First-principles data

Formula, Space group, Case, experimental value, Functional, Remark, Result
trigonal SnPb5S4Se2, "P-3m1, trigonal", +2.4% biaxial strain in the (11-20) plane, -, DFT (PBEsol), -, volume 26.9 Å³ per atom
orthorhombic Ag2Ca, "Imma, orthorhombic", -, "formation enthalpy = -72.31 kJ/mol, or -0.2498 eV/atom (KHg2 type, solution calorimetry)", DFT (PBEsol), -, formation energy -0.28 eV per atom
hexagonal AlTi6Sb2, "P-62m, hexagonal", on the lattice of Ti6SnSb2, -, r2SCAN meta-GGA, -, density of states within about 0.2 eV of the Fermi level 0.461 states/eV per atom
Sn2Si3, Imm2, at 1.5 GPa, -, rMS-RPBEl, -, density of states within about 0.2 eV of the Fermi level 0.056 states/eV per atom
SnGeS2, Pm, -, -, DFT-LDA, -, formation energy -0.43 eV per atom
orthorhombic MoTaAsP, "Imm2, orthorhombic", on the lattice of TaNbAsP, -, r2SCAN meta-GGA, doubtful, Drude plasma energy (mean over directions) 3.917 eV
ScAu5, F-43m, -, -, SCAN, -, volume 18.2 Å³ per atom
Mg3SeO2, Cmc21, -, -, BLYP, -, volume 16.3 Å³ per atom
trigonal PtHfS4, "P-3m1, trigonal", +2% biaxial strain in the (0001) plane, -, r2SCAN+D3(BJ), -, "energy relative to the unstrained cell 10.17 meV/atom; mean in-plane stress, positive in tension 3.873 GPa"
Cr3Si-type PtNb3, -, -, -, r2SCAN meta-GGA, -, bulk modulus 218 GPa
orthorhombic Ga2IrSc, "Cmcm, orthorhombic", at 6 GPa, -, r2SCAN meta-GGA, -, lattice constant a 4.180 Å; lattice constant b 9.541 Å; lattice constant c 6.423 Å; density 9.766 g/cm³; mean distance to the nearest neighbour 2.566 Å; shortest distance from Ir to its first shell of neighbours 2.512 Å
tetragonal SnSi7C8, "P-4m2, tetragonal", -, -, DFT (PBEsol), -, shear modulus (Hill average) 165.2 GPa; Young's modulus (Hill average) 392.4 GPa; elastic constant C11 468.4 GPa; elastic constant C12 27.44 GPa; elastic constant C13 133.0 GPa
Nb2Ta3, C2/m, -, -, PET-OMat-S (machine-learned potential), -, volume 18.3 Å³ per atom
monoclinic Fe2Y2CSi2, "C2/m, monoclinic", at 6 GPa, -, r2SCAN meta-GGA, -, lowest optical phonon at the zone centre (negative if imaginary) 157.1 cm⁻¹
TiB3N4, Pm, -, -, GFN1-xTB (tight binding), -, lowest optical phonon at the zone centre (negative if imaginary) 185.2 cm⁻¹
trigonal WMnBaO6, "P312, trigonal", +2% uniaxial strain along [11-20], -, r2SCAN meta-GGA, -, "largest spin moment on one atom 2.658 μB; energy relative to the unstrained cell 2.555 meV/atom; uniaxial stress, positive in tension 2.883 GPa"
CuS2Cl, C2221, -, -, r2SCAN+D3(BJ), -, formation energy -0.36 eV per atom
orthorhombic Mg3CdSeTe3, "Amm2, orthorhombic", -, -, HSE06 hybrid DFT, -, electron effective mass 0.18 electron masses
ScPdCuGe2, I-4m2, -3.6% biaxial strain in the (001) plane, -, DFT (PBEsol), -, volume 15.5 Å³ per atom
orthorhombic AgHSe, "Aem2, orthorhombic", -, -, HISS, -, calculated smallest direct gap 2.724 eV
YAP (AlYO3), -, at 6 GPa, -, DD-r2SCANH, -, calculated smallest direct gap 8.699 eV
A15 SnTa3, -, "-1.5% uniaxial strain along [111], other dimensions held", -, TPSS, -, density of states within about 0.2 eV of the Fermi level 1.159 states/eV per atom
tetragonal In2ScLuN4, "I4/mmm, tetragonal", at 8 GPa, -, DFT (PBEsol), -, volume 11.9 Å³ per atom
trigonal Ta2CO, "P-3m1, trigonal", -, -, SevenNet-l3i5 (machine-learned potential), -, bulk modulus 356 GPa